First-principles data

crystal, space group, system, method, remark, result, expt.
hexagonal Ga(IO3)3, P6_3, -, HSE06, -, cell volume per atom 15.0 Å³ per atom, "volume 14.56 Å³/atom (290 K, diffraction)"
rhombohedral Sc2SbS, R-3m, -, r2SCAN, -, total magnetic moment per atom 0.00 μB per atom, -
monoclinic ordered Mg0.9375Zn0.0625SnAsP, C2, -, HSEsol, -, total magnetic moment per atom 0.00 μB per atom, -
tetragonal Mg2Ag5Al, P4/mmm, -, LDA, -, shear modulus G 29 GPa; elastic modulus (E) 80 GPa, -
Ca3Al2N4, P212121, -, TASK, -, theoretical Eg^dir − Eg (TASK) 0.05 eV, -
tetragonal Pd2Au5Zn, P4mm, -, r2SCAN, -, cell volume per atom 16.4 Å³ per atom, -
hexagonal BaZn(CO3)F2, P6_3/m, (0001) facet, r2SCAN, -, surface energy per unit area 0.51 J m⁻², -
orthorhombic AgCdInS3, Pna2_1, -, r2SCAN, -, total magnetic moment per atom 0.00 μB per atom, -
rhombohedral Sc2In2S, R-3m, "neutral missing In atom, In-rich", r2SCAN, -, E_f 1.81 eV, -
cubic Y31HfAg32, Im-3m, -, r2SCAN, -, formation energy -0.31 eV per atom, -
LiNdTi2O6, Pmc21, -, HSE06, 4f levels left out, theoretical smallest direct gap 4.87 eV, -
Ce2Ni2Zn, Immm, -, r2SCAN+rVV10, -, cell volume per atom 18.2 Å³ per atom, -
rhombohedral Y2Zn15Al2, R-3m, -, r2SCAN, -, mass density 6.79 g/cm³; decomposition energy (negative if stable) 2 meV atom⁻¹; energy of cohesion 2.25 eV per atom; electronic density of states at the Fermi level N(EF) 0.17 per eV per atom, -
orthorhombic Sr3Ga2N4, Pnna, -, HSE06, -, theoretical smallest direct gap 2.78 eV; theoretical energy gap including spin-orbit interaction 2.78 eV; mass density 5.25 g/cm³; decomposition energy (negative if stable) -11 meV atom⁻¹, "density 5.204 g/cm³ (orthorhombic, X-ray density)"
monoclinic In10Si2O19, Pm, -, HSE06, -, theoretical VBM–CBM gap 2.52 eV, -
orthorhombic GdMg2Ir, Cmcm, -, r2SCAN+rVV10, the magnetic order is undecided, total magnetic moment per atom 0.00 μB per atom, -
Rb2Zn3S4, Ibam, -, r2SCAN, -, mass density 3.81 g/cm³; decomposition energy (negative if stable) -25 meV atom⁻¹; energy of cohesion 3.13 eV per atom, -
cubic WCr2, Fd-3m, "(210) facet, spin-paired calculation", r2SCAN, -, WF 4.31 eV, -
monoclinic FeAlO(PO4), P2_1/c, "neutral missing O atom, O-rich", r2SCAN+U, -, E_f 5.09 eV, -
V2O3, C2/c, -, r2SCAN+U+rVV10, -, mass density 4.94 g/cm³; decomposition energy (negative if stable) -52 meV atom⁻¹, V2O3 (R-3c): density 4.87 g/cm³ (293 K)
rock-salt ZrN, -, -, r2SCAN, -, surface energy of the easiest face's energetically favored termination at the upper limit of the N chemical potential 1.55 J m⁻²; N-rich-limit work function ϕ of the energetically favoured termination of the easiest-to-form face 2.09 eV, -
tetragonal LaMg6Sn2, P4/mmm, -, r2SCAN, -, formation energy -0.29 eV per atom, -
orthorhombic La3InN, Cmcm, (111) facet, r2SCAN, perhaps lowered by a distortion, surface energy per unit area 0.77 J m⁻², -
Mg4Al3, P6/mmm, (0001) surface, r2SCAN, "on the first side of (0001), next to Al and Mg", DFT-r2SCAN reaction barrier for H2 dissociation starting from the free molecule and clean surface 0.799 eV; final-state energy for H2 dissociation onto adjacent sites (r2SCAN) -0.09 eV; DFT-r2SCAN transition-state energy for bond cleavage in H2 0.80 eV, -
Bi2Al4O9, Pbam, (010) surface, r2SCAN, about 0.3 eV less on a face of like energy, CBM depth below vacuum (semi-local functional) 2.44 eV; IE (semilocal DFT) 5.85 eV, -
orthorhombic Nd2Te5, Cmcm, -, r2SCAN+D4, -, B0 45 GPa, -
rhombohedral NaInSe2, R-3m, (10-14) facet, r2SCAN, -, surface energy per unit area 0.27 J m⁻², -
triclinic Bi2S6O21, P-1, (001) facet, r2SCAN, -, surface energy per unit area 0.10 J m⁻², -
orthorhombic HfZr2N4, Pnma, neutral missing N atom, r2SCAN, -, net magnetic moment of the vacancy supercell relative to the pristine supercell 0.60 Bohr magnetons, -
orthorhombic Sc3PS2, Immm, -, r2SCAN, -, cell volume per atom 18.1 Å³ per atom, -
macedonite (PbTiO3), -, -, r2SCAN+rVV10, -, shear modulus G 53 GPa; elastic modulus (E) 132 GPa, Young's modulus 81 GPa (298 K)
AlB2-type TiB2, -, "(0001) facet, slab: large", the study of adsorption in BEEF-vdW (on RPBE's structures), -, σ(E_ads) of CO from the BEEF-vdW ensemble 0.26 eV, -